DFT results

monoclinic Al8Pt4IrCo (space group C2/m), biaxially strained by -2.4% in the (010) plane, cell otherwise fixed | DFT-PBEsol | calculated band gap 0.00 eV
tetragonal AlIn2Sb3 (space group I4/mmm), ε = +3% along [110], all other strain components zero | DFT-PBEsol | calculated band gap 0.00 eV
baddeleyite TiO2, +2% uniaxial deformation along [010] | hybrid DFT (HSE06) | calculated band gap 3.77 eV; vs expt.: unstrained TiO2 (I41/amd): optical gap = 3.2 eV (the edge, not the first allowed direct transition, at room temperature, by optical absorption)
orthorhombic Ni5Co3 (space group Pmm2) | hybrid DFT (HSE06) | calculated band gap 0.00 eV